DFT results

- MgKRbH4 [#107]: DFT-PBEsol (remark: doubtful) hole mass (harmonic mean over directions) 1.405 m_e
- Ba2SeTe [#166]: MS0 calculated band gap 2.18 eV
- Pt5Hf [#65]: DFT-PBEsol bulk modulus 260 GPa
- TaNbV2C3 [R3m]: PET-MAD-S 1.6 (machine-learned potential) bulk modulus 218 GPa
- Ba2H2BrI [#99]: r2SCAN+D3(BJ) static dielectric constant 9.4
- WTiRh6 [P-6m2]: MACE-MPA-0 (machine-learned potential) shear modulus (Hill average) 120.9 GPa, Young's modulus (Hill average) 318.1 GPa, elastic constant C11 501.1 GPa, elastic constant C12 192.2 GPa, elastic constant C13 185.0 GPa, elastic constant C33 458.4 GPa
- YLa3O4Br2I2 [#107]: DD-r2SCANH calculated band gap 5.53 eV
- GaCo2Ge [#225], ε_biax = +1.5% in the (001) plane: DFT-PBEsol calculated band gap 0.00 eV
- thortveitite-type yttrium pyrosilicate, +1.5% biaxial (100) strain at constant perpendicular cell length: vdW-DF3-opt2 energy relative to the unstrained cell 5.047 meV/atom, mean in-plane stress, positive in tension 4.181 GPa
- ilmenite-type zinc metatitanate [#148]: DFT (LDA) calculated smallest direct gap 2.991 eV [measured: band gap 3.06 eV]
- K2CdSnS3Se [Cm]: DFT-PBEsol mean electron effective mass 0.25 electron masses
- copper monosulfide [#186], ε_biax = -1.2% in the (0001) plane: DFT-PBEsol volume 16.6 Å³ per atom [measured: unstrained CuS (P63/mmc): volume 17.01 Å³/atom (diffraction)]
- SnCd2Cs2Te4 [#12]: DFT-r2SCAN lattice constant a 17.41 Å, lattice constant b 4.715 Å, lattice constant c 9.009 Å, density 5.306 g/cm³, mean distance to the nearest neighbour 3.104 Å, β of the conventional cell 108.6 °
- PtTeSe4 [#12]: r2SCAN+rVV10 bulk modulus 35 GPa
- MgCdZn2Se4 [Amm2]: DFT-PBEsol lowest optical phonon at the zone centre (negative if imaginary) 41.53 cm⁻¹
- Ti2CaSrO6 [#146]: MACE-MPA-0 (machine-learned potential) formation energy -3.24 eV per atom
- Li4IClBr2 [#82]: DFT (LDA) (remark: doubtful: it includes the strain energy of another functional's geometry) energy of mixing from Li2ClBr and Li2IBr in the I-42d structure 6.612 meV/atom
- Co2Al2Si [P-3m1]: HISS elastic constant C33 339.6 GPa, elastic constant C44 126.5 GPa, Poisson's ratio (Hill average) 0.261, longitudinal speed of sound in a polycrystal 7.901 km/s, transverse speed of sound in a polycrystal 4.494 km/s, elastic Debye temperature 644.8 K
- Rb2LiAlF6 [Fm-3m]: DFT-PBEsol lowest optical phonon at the zone centre (negative if imaginary) 110.1 cm⁻¹, mean electronic relative permittivity 2.215, long-wavelength refractive index (mean over directions) 1.488, birefringence (extraordinary less ordinary index) 0.000
- Sc4AsSe3 [#65], ε_biax = +2% in the (001) plane: DFT-HSE06 (remark: without LO-TO splitting) highest zone-center phonon frequency 267 cm⁻¹
- ZnScY2 [#99]: DFT-PBEsol volume 24.6 Å³ per atom
- manganese gallium selenide [#121]: PBEsol0 largest spin moment on one atom 4.489 μB [measured: MnGa2Se4 (I-4): ordered moment 4.8 μB (for Mn, neutron powder diffraction at 4.2 and 3 K)]
- LaMnCoP2 [I-4m2]: WC (remark: doubtful: it includes the strain energy of another functional's geometry) formation energy -1.06 eV per atom
- Cd2CaCs2Se4 [#12]: r2SCAN+D3(BJ)-ATM volume 31.8 Å³ per atom
- Ir3SnPb2 [R32]: DFT-PBEsol volume 20.2 Å³ per atom
- VTa2Si2C5 [#156]: DFT-r2SCAN lowest optical phonon at the zone centre (negative if imaginary) 45.29 cm⁻¹
- Au3VS2Te2 [Cmm2]: PET-MAD-S 1.6 (machine-learned potential) formation energy -0.27 eV per atom
- NbTiLa2Ge2 [#115]: TM (remark: doubtful: the cell isn't fully relaxed) density of states within about 0.2 eV of the Fermi level 1.008 states/eV per atom
- Ta2Se [#129], uniaxial [100] strain of +0.8%: r2SCAN-L density of states within about 0.2 eV of the Fermi level 0.621 states/eV per atom
- Y2O3 [Pbcn]: DFT-r2SCAN (remark: without LO-TO splitting) highest zone-center phonon frequency 574 cm⁻¹ [measured: Y2O3 (Ia-3): highest zone-centre phonon 592 cm⁻¹ (powder, Raman)]
- MoWSe3Te [#156]: optB86b-vdW volume 21.7 Å³ per atom
- SrCuAgGeS3Se [P1]: PET-OMat-S (machine-learned potential) (remark: without LO-TO splitting) highest zone-center phonon frequency 367 cm⁻¹